Q: What does r2SCAN give for the (100) facet of In$_{3}$Ga$_{2}$P$_{5}$ (I$\bar{4}$m2) (film thickness 8.2 Å)?
A: The calculated smallest direct gap is 1.634 eV.

Task: estimate the PBE result for the (010) facet of Li$_{2}$TaNbO$_{6}$ (Amm2) (film thickness 6.6 Å).
Answer: calculated smallest direct gap 3.901 eV

Q: What does r2SCAN give for a 2D form of BiSbTe$_{3}$ (P2$_{1}$/m) (2L)?
A: The calculated smallest direct gap is 0.641 eV.

Q: What does PBE give for the (100) surface of Sr2MgB2O6 (C2/m) (12.0 Å film)?
A: The calculated smallest direct gap is 3.212 eV.
Experimentally, bulk Sr2MgB2O6 (C2/m) has an optical gap of 7.21 eV (single crystal, UV cut-off edge in transmission).

Task: estimate the PBE result for the (11$\bar{2}$0) facet of CaMgTe$_{2}$ (P3m1) (film thickness 7.1 Å).
Answer: calculated smallest direct gap 2.267 eV

Task: estimate the HSE06@PBE result for the (111) facet of strontiofluorite (SrF$_{2}$) (film thickness 6.6 Å).
Answer: calculated smallest direct gap 8.417 eV

Task: estimate the vdW-DF-C09 result for a 2D form of orthorhombic GeS (2L).
Answer: calculated smallest direct gap 1.435 eV
In the lab, bulk GeS (Pnma) shows a smallest direct gap of 1.6 eV (single crystal, room-temperature absorption).

Q: What does PBE0@PBE give for Ga2SeS (Cm)?
A: The calculated smallest direct gap is 2.586 eV.

Task: estimate the B3LYP result for the (100) facet of orthorhombic LaScO$_{3}$ (Pnma) (film thickness 11.5 Å).
Answer: calculated smallest direct gap 5.258 eV
When bulk LaScO3 (Pnma) is measured, the band gap is 6.0 eV (onset of optical conductivity).

Task: estimate the r2SCAN+D3(BJ) result for a sheet of Sb4Se3S3 (Pmn21) (2 layers).
Answer: calculated smallest direct gap 1.273 eV
In experiments on Sb4Se3S3 (alloy, Pnma), the band gap is 1.33 eV (nanostructure, optical absorption).

Task: estimate the optB88-vdW result for LaNbN$_{2}$Cl$_{2}$ (R3m).
Answer: calculated smallest direct gap 1.844 eV

Q: What does HSE06@PBE give for wurtzite ZnO (P63mc)?
A: The calculated smallest direct gap is 2.576 eV.
As measured, it has a band gap of 3.2 eV (bulk).

Q: What does r2SCAN give for the (001) facet of ZrS$_{2}$ (P2$_{1}$/c) (film thickness 15.6 Å)?
A: The calculated smallest direct gap is 1.363 eV.

Task: estimate the PBE result for the (11-20) surface of AlBAsSb (R3m) (3.9 Å film).
Answer: calculated smallest direct gap 1.149 eV

Task: estimate the GLLB-SC result for the (10-10) surface of wurtzite ZnS (P63mc) (13.1 Å film).
Answer: calculated smallest direct gap 3.986 eV
In experiments on bulk ZnS (2H, P63mc), the band gap is 3.91 eV (2 K, gap at Gamma).

Q: What does rSCAN give for Sc$_{2}$O$_{3}$ (P$\bar{3}$m1)?
A: The calculated smallest direct gap is 4.452 eV.
Experiment gives Sc2O3 (Ia-3) a band gap of 5.9 eV (single crystal).